Calculated properties

When Zr3GeSn2 in Cm is calculated with LAK, the volume per atom is 23 Å³ per atom. We ran GGA-PBE on PbSi5C6 in P31m and found that its C13 is 50.62 GPa, its C33 is 473.0 GPa, its C44 is 126.5 GPa, its isotropic Poisson ratio (VRH) is 0.178, its longitudinal sound speed in the polycrystalline material is 8.852 km s⁻¹ and its polycrystalline shear wave velocity is 5.538 km s⁻¹. We ran GGA-PBEsol on Ga2In2P3As in Cm (remark: without LO-TO splitting) and found that its maximum zone-center phonon frequency (no LO-TO splitting) is 351 cm⁻¹. We ran PET-OMat-S (machine-learned potential) on Cd3Zn2Mg3Se8 in Pm (remark: without LO-TO splitting) and found that its maximum zone-center phonon frequency (no LO-TO splitting) is 296 cm⁻¹. When In2MoB2 in Imm2 is calculated with PET-MAD-S 1.6 (machine-learned potential), the Voigt–Reuss–Hill shear modulus is 44.12 GPa, the Hill-averaged Young's modulus is 115.9 GPa, the isotropic Poisson ratio (VRH) is 0.314, the longitudinal sound speed in the polycrystalline material is 4.684 km s⁻¹, the polycrystalline shear wave velocity is 2.441 km s⁻¹ and the θ_D from the mean sound velocity is 325.6 K. When Pt3Cu5 in P-6m2 is calculated with r²SCAN (remark: doubtful), the electronic density of states near the Fermi level (within about 0.2 eV) is 0.349 states/eV per atom. When Sn2VTaS6TeSe in P3m1 (under biaxial strain of +2.4% in the (0001) plane, other dimensions fixed) is calculated with HSEsol, the magnetic moment is 0.1 Bohr magnetons per atom. When YIn2AlN4 in I4/mmm is calculated with GGA-PBE, the volume per atom is 13 Å³ per atom. We ran r²SCAN on Pb2TiRuO6 in P4/mmm (remark: doubtful) and found that its magnetic moment is 0.2 Bohr magnetons per atom. We ran GGA-PBEsol on Ag10YK in P6/mmm (+1.6% strain applied along the [1-100] axis) and found that its volume per atom is 20 Å³ per atom. We ran HSE on manganese phosphorus triselenide in C2/m (using the MnPS3 cell parameters) (remark: doubtful: the step to a band edge, which was taken from another method's bands, may not hold here) and found that its calculated band gap is 1.5 eV. In experiments on unstrained MnPSe3 (rhombohedral van der Waals layered, R-3), the band gap is 2.27 eV (optical absorption). When Ti2PbBaO6 in Amm2 (at 6 GPa) is calculated with HSE, the calculated minimum vertical band gap is 3.405 eV. We ran GGA-PBE on cubic GeTe in Fm-3m (+3% biaxial strain in the (001) plane) (remark: doubtful) and found that its elastic strain energy is 20.10 meV/atom. We ran GGA-PBE on Li2HfWO6 in R3 (-1.5% uniaxial strain along [0001]) and found that its a-axis length is 5.231 angstrom, its cell parameter along the c axis is 13.73 angstrom, its crystallographic density D_x is 7.230 g/cc, its mean nearest-neighbor separation is 1.964 angstrom, its shortest bond length from Li to its first coordination sphere is 2.015 angstrom and its longest Li bond length in the first coordination shell is 2.267 angstrom. We ran rev-vdW-DF2 on Ge4SSe2Te in Pm (+1% biaxial strain in the (001) plane) and found that its hole effective mass m_h* harmonically averaged over directions is 0.662 m0, its elastic strain energy is 1.205 meV/atom and its mean biaxial stress (tension positive) is 0.828 GPa. We ran rev-vdW-DF2 on GeBi2Sb2Te7 in P3m1 ((0001)-plane biaxial strain: +1.5%) and found that its a-axis length is 4.411 angstrom, its cell parameter along the c axis is 23.44 angstrom, its crystallographic density D_x is 6.841 g/cc, its mean nearest-neighbor separation is 3.071 angstrom, its shortest bond length from Bi to its first coordination sphere is 3.088 angstrom and its longest Bi bond length in the first coordination shell is 3.281 angstrom. We ran LAK on PbSrF4 in R-3m and found that its calculated band gap is 4.9 eV. We ran revPBE on Ni3Pt2Co3 in Pm (uniaxial ε_[010] = +4.5%, ε_⊥ = 0) and found that its magnetic moment is 1.0 Bohr magnetons per atom. We ran PET-OMAD-S (machine-learned potential) on SnAlLi5Ag in R3m (-1.6% strain applied along the [0001] axis) and found that its elastic strain energy is 1.212 meV/atom and its uniaxial stress (+ tensile, − compressive) is -1.468 GPa. We ran r²SCAN on TaSbSe5 in I4mm and found that its crystallographic density D_x is 3.485 g/cc, its mean nearest-neighbor separation is 2.488 angstrom, its a-axis length is 6.591 angstrom, its cell parameter along the c axis is 15.30 angstrom and its ⟨d_NN⟩ (Se site, 2-fold coordination) is 2.662 angstrom. We ran EAM (force field) on WTa in P2/m (+1% strain applied along the [100] axis) and found that its volume per atom is 17 Å³ per atom. When BiNbLi2O6 in R3 is calculated with MACE-MPA-0 (machine-learned potential), the formation energy is -2.0 eV atom⁻¹. We ran GGA-PBE on TlFeO3 in R-3c and found that its volume per atom is 11 Å³ per atom. As measured, TlFeO3 (Pnma) has a volume of 11.28 Å³/atom (diffraction). When HgCd5S3Se3 in P3m1 is calculated with revPBE, the formation energy is -0.6 eV atom⁻¹.